Calculated properties

## Ba5Sb2OSe (#123), lattice fixed to that of Ba5Bi2OSe
DFT-PBEsol results
threshold energy for strong absorption (10 per micrometer): 1.438 eV
reflectance (589 nm): 31.64 %
real refractive index (589 nm): 2.981
Im(ñ) at 589 nm: 1.263
real refractive index (193 nm): 1.066
Im(ñ) at 193 nm: 1.567

## K2Cu2TiSe4 (#21)
DFT-r2SCAN results
threshold energy for strong absorption (10 per micrometer): 2.220 eV
reflectance (589 nm): 28.13 %
real refractive index (589 nm): 3.219
Im(ñ) at 589 nm: 0.338
real refractive index (193 nm): 2.051
Im(ñ) at 193 nm: 1.238

## HF3 (P21/m)
r2SCAN+D3(BJ) results
remark: doubtful: it relaxed to a cell whose proportions differ from the given one's by over 8%
threshold energy for strong absorption (10 per micrometer): 4.360 eV
reflectance (589 nm): 2.827 %
real refractive index (589 nm): 1.404
Im(ñ) at 589 nm: 0.000
real refractive index (193 nm): 1.396
Im(ñ) at 193 nm: 0.000

## Ag2HgGeS4 (#31), lattice fixed to that of Ag2HgGeSe4
DFT-r2SCAN results
threshold energy for strong absorption (10 per micrometer): 1.988 eV
reflectance (589 nm): 25.76 %
real refractive index (589 nm): 2.952
Im(ñ) at 589 nm: 0.535
real refractive index (193 nm): 2.237
Im(ñ) at 193 nm: 1.380

## cubic double perovskite Sr2AlTaO6, -2% [110] uniaxial strain
DFT-HSE06 results
threshold energy for strong absorption (10 per micrometer): 5.528 eV
reflectance (589 nm): 11.63 %
real refractive index (589 nm): 2.035
Im(ñ) at 589 nm: 0.000
real refractive index (193 nm): 2.508
Im(ñ) at 193 nm: 1.567

## Ba3GeTe4 (#123)
TASK results
threshold energy for strong absorption (10 per micrometer): 1.627 eV
reflectance (589 nm): 45.06 %
real refractive index (589 nm): 1.938
Im(ñ) at 589 nm: 2.341
real refractive index (193 nm): 2.085
Im(ñ) at 193 nm: 1.366

## stannite Cu2ZnGeS4, shear strain of +3% between the [001] and [100] directions
DFT-HSE06 results
threshold energy for strong absorption (10 per micrometer): 2.526 eV
reflectance (589 nm): 24.77 %
real refractive index (589 nm): 2.969
Im(ñ) at 589 nm: 0.184
real refractive index (193 nm): 2.602
Im(ñ) at 193 nm: 1.439
lab value: unstrained Cu2ZnGeS4 (I-4): refractive index = 2.65 (at 886 nm, variable-angle spectroscopic ellipsometry)

## LaScAl2O6 (P-3m1), +1.5% uniaxial strain along [11-20]
PBE0 results
threshold energy for strong absorption (10 per micrometer): 6.358 eV
reflectance (589 nm): 9.182 %
real refractive index (589 nm): 1.869
Im(ñ) at 589 nm: 0.000
real refractive index (193 nm): 2.343
Im(ñ) at 193 nm: 0.182

## Si3GeC6 (#8), uniaxial [100] strain of +2.4%, laterally clamped
DFT-PBEsol results
threshold energy for strong absorption (10 per micrometer): 3.312 eV
reflectance (589 nm): 26.62 %
real refractive index (589 nm): 3.131
Im(ñ) at 589 nm: 0.046
real refractive index (193 nm): 3.510
Im(ñ) at 193 nm: 2.320

## rock-salt SnTe (Fm-3m), +0.5% uniaxial strain along [111]
DFT-HSE06 results
threshold energy for strong absorption (10 per micrometer): 0.860 eV
reflectance (589 nm): 76.46 %
real refractive index (589 nm): 3.887
Im(ñ) at 589 nm: 6.494
real refractive index (193 nm): 1.469
Im(ñ) at 193 nm: 1.414
lab value: unstrained SnTe (rock salt, Fm-3m): refractive index = 6.5 (300 K)

## cubic antiperovskite Ca3GeO (Pm-3m), at 1 GPa
DFT-r2SCAN results
threshold energy for strong absorption (10 per micrometer): 1.116 eV
reflectance (589 nm): 34.38 %
real refractive index (589 nm): 3.294
Im(ñ) at 589 nm: 1.281
real refractive index (193 nm): 1.093
Im(ñ) at 193 nm: 1.474

## Bi4Ge3O12 (#139)
TASK results
threshold energy for strong absorption (10 per micrometer): 4.881 eV
reflectance (589 nm): 15.10 %
real refractive index (589 nm): 2.271
Im(ñ) at 589 nm: 0.000
real refractive index (193 nm): 2.808
Im(ñ) at 193 nm: 1.445
lab value: Bi4Ge3O12 (I-43d): refractive index = 2.15 (mean index)

## Ga4AlP5 (I-4m2), at 3 GPa
DFT-PBEsol results
threshold energy for strong absorption (10 per micrometer): 2.832 eV
reflectance (589 nm): 32.88 %
real refractive index (589 nm): 3.688
Im(ñ) at 589 nm: 0.029
Im(ñ) at 193 nm: 2.901

## SrCa3Po4 (#221), (110) biaxial strain, ε∥ = +1.5%, ε⊥ = 0
DFT-r2SCAN results
threshold energy for strong absorption (10 per micrometer): 2.846 eV
reflectance (589 nm): 24.41 %
real refractive index (589 nm): 2.953
Im(ñ) at 589 nm: 0.006
real refractive index (193 nm): 1.169
Im(ñ) at 193 nm: 2.274

## Ca2TiO4 (#139)
DFT-HSE06 results
threshold energy for strong absorption (10 per micrometer): 4.651 eV
reflectance (589 nm): 12.75 %
real refractive index (589 nm): 2.111
Im(ñ) at 589 nm: 0.000
real refractive index (193 nm): 2.175
Im(ñ) at 193 nm: 0.786

## AgInTe2 (#29)
HLE17 results
threshold energy for strong absorption (10 per micrometer): 1.469 eV
reflectance (589 nm): 26.76 %
real refractive index (589 nm): 2.772
Im(ñ) at 589 nm: 0.954
real refractive index (193 nm): 1.679
Im(ñ) at 193 nm: 1.887
lab value: AgInTe2 (chalcopyrite, I-42d): refractive index = 3.4

## BaAgPTe4 (I-4)
B3LYP results
threshold energy for strong absorption (10 per micrometer): 2.077 eV
reflectance (589 nm): 32.49 %
real refractive index (589 nm): 3.555
Im(ñ) at 589 nm: 0.560
real refractive index (193 nm): 1.794
Im(ñ) at 193 nm: 1.392

## Ga2Al4P5As (#156), (0001) biaxial strain, ε∥ = -4.5%, ε⊥ = 0
DFT-r2SCAN results
threshold energy for strong absorption (10 per micrometer): 3.660 eV
reflectance (589 nm): 26.53 %
real refractive index (589 nm): 3.125
Im(ñ) at 589 nm: 0.000
real refractive index (193 nm): 1.907
Im(ñ) at 193 nm: 3.092

## Mg4ZnHgAs4 (P3m1), -4.5% uniaxial strain along [0001], other dimensions held
HSEsol results
threshold energy for strong absorption (10 per micrometer): 1.860 eV
reflectance (589 nm): 40.48 %
real refractive index (589 nm): 4.297
Im(ñ) at 589 nm: 0.905
real refractive index (193 nm): 1.280
Im(ñ) at 193 nm: 2.667

## BaZrSnO5 (#15)
DFT-r2SCAN results
threshold energy for strong absorption (10 per micrometer): 4.291 eV
reflectance (589 nm): 11.48 %
real refractive index (589 nm): 2.025
Im(ñ) at 589 nm: 0.000
real refractive index (193 nm): 2.142
Im(ñ) at 193 nm: 1.195

## Ti4Co3IrAs4 (#215)
RS-DDH results
threshold energy for strong absorption (10 per micrometer): 2.183 eV
reflectance (589 nm): 50.09 %
real refractive index (589 nm): 5.830
Im(ñ) at 589 nm: 0.266
real refractive index (193 nm): 2.043
Im(ñ) at 193 nm: 2.326

## LiNbCoAl (#216), -2.4% [110] uniaxial strain
SG4 results
threshold energy for strong absorption (10 per micrometer): 1.237 eV
reflectance (589 nm): 69.22 %
real refractive index (589 nm): 5.811
Im(ñ) at 589 nm: 5.396
real refractive index (193 nm): 1.828
Im(ñ) at 193 nm: 2.587

## AgGaO2 (Pna21), +0.5% biaxial strain in the (100) plane
DFT-r2SCAN results
threshold energy for strong absorption (10 per micrometer): 3.248 eV
reflectance (589 nm): 13.19 %
real refractive index (589 nm): 2.103
Im(ñ) at 589 nm: 0.247
real refractive index (193 nm): 1.926
Im(ñ) at 193 nm: 0.710

## AuAl3In2Se8 (#81), lattice fixed to that of AgAl3In2Se8
GW (G0W0 from HSE06) results
threshold energy for strong absorption (10 per micrometer): 3.364 eV
reflectance (589 nm): 22.13 %
real refractive index (589 nm): 2.775
Im(ñ) at 589 nm: 0.065
real refractive index (193 nm): 2.614
Im(ñ) at 193 nm: 1.511

## Hf4Pt4TlInSb2 (#82)
DFT-PBEsol results
threshold energy for strong absorption (10 per micrometer): 1.661 eV
reflectance (589 nm): 52.26 %
real refractive index (589 nm): 5.657
Im(ñ) at 589 nm: 1.754
real refractive index (193 nm): 1.845
Im(ñ) at 193 nm: 2.692

## Ba2BiSbO6 (#148), -1% (0001) biaxial strain
GW (G0W0 from HSE06) results
threshold energy for strong absorption (10 per micrometer): 4.568 eV
reflectance (589 nm): 13.01 %
real refractive index (589 nm): 2.128
Im(ñ) at 589 nm: 0.000
real refractive index (193 nm): 2.588
Im(ñ) at 193 nm: 1.006

## In2PbZrO6 (#146), lattice fixed to that of Sc2PbZrO6
DFT-HSE06 results
threshold energy for strong absorption (10 per micrometer): 4.239 eV
reflectance (589 nm): 14.07 %
real refractive index (589 nm): 2.201
Im(ñ) at 589 nm: 0.000
real refractive index (193 nm): 2.703
Im(ñ) at 193 nm: 1.115

## barite-type BaCrO4
SG4 results
threshold energy for strong absorption (10 per micrometer): 2.864 eV
reflectance (589 nm): 18.17 %
real refractive index (589 nm): 2.486
Im(ñ) at 589 nm: 0.000
real refractive index (193 nm): 2.015
Im(ñ) at 193 nm: 1.600
lab value: refractive index = 1.96 (hashemite, at 589 nm, orthorhombic)

## Al2B6N5P3 (#156)
DFT-r2SCAN results
threshold energy for strong absorption (10 per micrometer): 3.743 eV
reflectance (589 nm): 21.29 %
real refractive index (589 nm): 2.713
Im(ñ) at 589 nm: 0.021
real refractive index (193 nm): 3.068
Im(ñ) at 193 nm: 1.351

## Bi2CN2O2 (P-3m1)
SCAN results
threshold energy for strong absorption (10 per micrometer): 2.718 eV
reflectance (589 nm): 22.45 %
real refractive index (589 nm): 2.801
Im(ñ) at 589 nm: 0.000
real refractive index (193 nm): 1.566
Im(ñ) at 193 nm: 1.669

## CaGa2Te4 (#111)
DFT-r2SCAN results
threshold energy for strong absorption (10 per micrometer): 2.576 eV
reflectance (589 nm): 25.04 %
real refractive index (589 nm): 2.985
Im(ñ) at 589 nm: 0.217
real refractive index (193 nm): 1.778
Im(ñ) at 193 nm: 1.838

## KBiHf2O6 (#146)
DSH results
threshold energy for strong absorption (10 per micrometer): 6.237 eV
reflectance (589 nm): 11.46 %
real refractive index (589 nm): 2.024
Im(ñ) at 589 nm: 0.000
real refractive index (193 nm): 2.925
Im(ñ) at 193 nm: 0.445